{"compound": "Rb2AuH5", "space_group": "I4mm, No. 107", "system": "+3.6% (001) biaxial strain", "method": "HISS+SOC", "mean atomic volume [A^3/atom]": 20.7}
{"compound": "LuSc3S4F4", "space_group": "I4mm, No. 107", "system": "+1.5% (110) biaxial strain", "method": "r²SCAN+SOC", "mean atomic volume [A^3/atom]": 14.4}
{"compound": "Hf2N2O", "space_group": "I4/mmm, No. 139", "method": "SevenNet-0+D3(BJ) (machine-learned potential)", "mean atomic volume [A^3/atom]": 17.2}
{"compound": "Heusler ZrNi2In", "space_group": "Fm-3m, No. 225", "method": "TM", "mean atomic volume [A^3/atom]": 15.2}
{"compound": "YNiIn", "space_group": "P-62m", "method": "DFT-PBEsol", "mean atomic volume [A^3/atom]": 19.4}
{"compound": "Pb5SnS5Te", "space_group": "P3m1", "system": "-1% biaxial strain in the (11-20) plane", "method": "r²SCAN+rVV10", "mean atomic volume [A^3/atom]": 27.8}
{"compound": "InSb-IV", "space_group": "Cmcm", "system": "+1.2% uniaxial strain along [001]", "observed": "unstrained InSb (F-43m): volume = 33.85 Å³/atom (diffraction)", "method": "MACE-MPA-0 (machine-learned potential)", "remark": "doubtful: it relaxed to a cell whose proportions differ from the given one's by over 8%", "mean atomic volume [A^3/atom]": 29.6}
{"compound": "In5Zn", "space_group": "Cmmm, No. 65", "method": "DFT (r2SCAN)", "mean atomic volume [A^3/atom]": 24.5}
{"compound": "SrLa2", "space_group": "I4/mmm, No. 139", "method": "PET-OMat-S (machine-learned potential)", "mean atomic volume [A^3/atom]": 42.0}
{"compound": "HfZrTiTeSe5", "space_group": "P1, No. 1", "method": "rVV10", "mean atomic volume [A^3/atom]": 25.9}
{"compound": "Ti6InBi", "space_group": "Pm-3, No. 200", "method": "DFT (r2SCAN)", "mean atomic volume [A^3/atom]": 18.3}
{"compound": "K3ScBr6", "space_group": "C2/m, No. 12", "method": "rev-vdW-DF2", "mean atomic volume [A^3/atom]": 34.9}
{"compound": "CsAuC2", "space_group": "P4/mmm, No. 123", "method": "r²SCAN+rVV10", "mean atomic volume [A^3/atom]": 28.8}
{"compound": "SnTe", "space_group": "Pnma", "system": "at 1 GPa", "observed": "SnTe (Fm-3m) at ambient pressure: volume = 31.55 Å³/atom (diffraction)", "method": "rev-vdW-DF2", "mean atomic volume [A^3/atom]": 30.8}
{"compound": "CaZn5Te6", "space_group": "P-31m, No. 162", "method": "r²SCAN+SOC", "mean atomic volume [A^3/atom]": 25.3}
{"compound": "Ga2PSb", "space_group": "R3m", "method": "BEEF-vdW", "mean atomic volume [A^3/atom]": 25.6}
{"compound": "Mg3Zr2TiN6", "space_group": "C2/m, No. 12", "method": "HSEsol+SOC", "mean atomic volume [A^3/atom]": 10.6}
{"compound": "MnRhPtAl", "space_group": "F-43m, No. 216", "method": "r²SCAN-L", "mean atomic volume [A^3/atom]": 14.2}
{"compound": "Ag2FeSiS4", "space_group": "Fmm2, No. 42", "method": "hybrid DFT (HSE06)", "mean atomic volume [A^3/atom]": 21.2}
{"compound": "CaF2", "space_group": "P42/mnm", "observed": "CaF2 (Fm-3m): volume = 13.58 Å³/atom (diffraction)", "method": "DFT-PBEsol", "mean atomic volume [A^3/atom]": 15.7}
{"compound": "PtRhCu10", "space_group": "C2/m", "method": "r²SCAN+D3(BJ)-ATM", "mean atomic volume [A^3/atom]": 11.9}
{"compound": "aluminum vanadate", "space_group": "F-43m, No. 216", "system": "at p = 6 GPa", "method": "MACE-MPA-0 (machine-learned potential)", "mean atomic volume [A^3/atom]": 20.7}
{"compound": "Ba4Ge3O10", "space_group": "I4/mmm, No. 139", "method": "hybrid DFT (HSE06)", "mean atomic volume [A^3/atom]": 13.1}
{"compound": "Al3GaN4", "space_group": "P6_3mc, No. 186", "method": "PET-OMat-S (machine-learned potential)", "mean atomic volume [A^3/atom]": 10.9}
{"compound": "Pt4Si3Ge5", "space_group": "P-43m, No. 215", "method": "DFT (r2SCAN)", "mean atomic volume [A^3/atom]": 17.3}
{"compound": "Sn6Si3Ge", "space_group": "R3m, No. 160", "system": "at p = 6 GPa", "method": "DFT-PBEsol", "mean atomic volume [A^3/atom]": 26.3}
{"compound": "InO", "space_group": "I4/mmm", "method": "PET-OMat-S+D3(BJ) (machine-learned potential)", "mean atomic volume [A^3/atom]": 18.6}
{"compound": "CdZn3S3Te", "space_group": "P3m1, No. 156", "method": "MACE-MPA-0 (machine-learned potential)", "mean atomic volume [A^3/atom]": 24.0}
{"compound": "W2MoGeC4", "space_group": "P3m1, No. 156", "system": "-0.5% (11-20) biaxial strain", "method": "r²SCAN+rVV10", "mean atomic volume [A^3/atom]": 12.4}
{"compound": "silver lanthanum tungstate", "space_group": "I-4, No. 82", "method": "hybrid DFT (HSE06)", "mean atomic volume [A^3/atom]": 14.3}
{"compound": "AgCd2AlTe4", "space_group": "I-42m", "system": "at 1.5 GPa", "method": "DFT (r2SCAN)", "mean atomic volume [A^3/atom]": 31.9}
{"compound": "L10 NiFe", "space_group": "P4/mmm, No. 123", "system": "uniaxial [100] strain of -3%", "observed": "unstrained NiFe (P4/mmm): volume = 11.49 Å³/atom (diffraction)", "method": "DFT (r2SCAN)", "mean atomic volume [A^3/atom]": 11.0}